According to r2SCAN+rVV10, Fe2SiO3Se (Pbcm) has an energy of formation of -1.71 eV/atom.
At the r2SCAN+U level, Al2O6RuV (R32, rhombohedral) shows an energy of formation of -2.54 eV/atom.
At the r2SCAN+rVV10 level, Ni4P5 (C2/m, monoclinic) (no spin) shows an energy of formation of -0.43 eV/atom.
At the r2SCAN+rVV10 level, Cd4AlPTe4 (P21) shows an energy of formation of -0.50 eV/atom.
At the DFT (r2SCAN) level, Ag5Au3Si2 (Pmma, orthorhombic) shows an energy of formation of -0.03 eV/atom.
At the DFT (r2SCAN) level, Co3Ge (P4/mmm, tetragonal) shows an energy of formation of 0.00 eV/atom.
At the r2SCAN+U level, Mn5(HAsO4)2(AsO4)2·4H2O (C2/c) shows an energy of formation of -1.54 eV/atom.
According to DFT (r2SCAN), MnSi2W4 (Cmmm, orthorhombic) has an energy of formation of -0.08 eV/atom.
At the DFT (r2SCAN) level, Ga2O5Ta (Pnnm, orthorhombic) shows an energy of formation of -2.31 eV/atom.
According to DFT (r2SCAN), As2Fe2N6Nb2SSr3Y2 (I4/mmm, tetragonal) has an energy of formation of -1.39 eV/atom.
According to DFT (r2SCAN), CeO4Th (P4/mmm, tetragonal) has an energy of formation of -3.95 eV/atom.
According to DFT (r2SCAN), Mn3Cu (P4/nmm) has an energy of formation of -0.08 eV/atom.
At the DFT (r2SCAN) level, Be3SiW2 (P63/mmc, hexagonal) shows an energy of formation of -0.29 eV/atom.
At the r2SCAN+rVV10 level, chalcopyrite N2SnZn shows an energy of formation of -0.14 eV/atom.
At the DFT (r2SCAN) level, Hf2O5Zn (Cc, monoclinic) shows an energy of formation of -3.23 eV/atom.
According to DFT (r2SCAN), AlGaSc2 (Fm-3m, cubic) has an energy of formation of -0.53 eV/atom.
According to DFT (r2SCAN), Hf2O5Sr (P21/c, monoclinic) has an energy of formation of -3.61 eV/atom.
According to DFT (r2SCAN), Li5NbO4 (P21/m, monoclinic) (no spin) has an energy of formation of -2.16 eV/atom.
At the DFT (r2SCAN) level, HfNbSi2 (P21/c, monoclinic) shows an energy of formation of -0.73 eV/atom.
According to r2SCAN+rVV10, Cu2MgSiTe4 (Pnma, orthorhombic) has an energy of formation of -0.27 eV/atom.
At the r2SCAN+U+rVV10 level, Cu4O3 (I41/amd, tetragonal) shows an energy of formation of -0.70 eV/atom.
At the r2SCAN+rVV10 level, GeTe6Y2Zr (P63/mcm, hexagonal) shows an energy of formation of -1.04 eV/atom.
At the r2SCAN+rVV10 level, Sb2SiS6 (Pnn2) shows an energy of formation of -0.39 eV/atom.
According to DFT (r2SCAN), Ni5O19Sr10 (C2/m, monoclinic) has an energy of formation of -2.25 eV/atom.
At the r2SCAN+rVV10 level, In12P10S3 (Cmc21, orthorhombic) shows an energy of formation of -0.41 eV/atom.
At the DFT (r2SCAN) level, Be2Na2O4Zn (Cm, monoclinic) shows an energy of formation of -2.03 eV/atom.
At the r2SCAN+U level, LiMnFeO3 (Cm) shows an energy of formation of -1.92 eV/atom.
At the r2SCAN+U level, CoK2O6Se2 (C2/m, monoclinic) shows an energy of formation of -1.34 eV/atom.
At the DFT (r2SCAN) level, Rh3Si5Y2 (C2/c, monoclinic) shows an energy of formation of -1.03 eV/atom.
At the DFT (r2SCAN) level, Pd3Pb (Pm-3m) shows an energy of formation of -0.32 eV/atom. Measurements on it find a formation enthalpy of -118 kJ/mol (give or take 0.032, by direct synthesis calorimetry).
At the DFT (r2SCAN) level, CMn2Zn (R-3m, rhombohedral) shows an energy of formation of -0.08 eV/atom.
According to r2SCAN+U, Cr2NbO6 (P63/mcm, hexagonal) has an energy of formation of -2.19 eV/atom.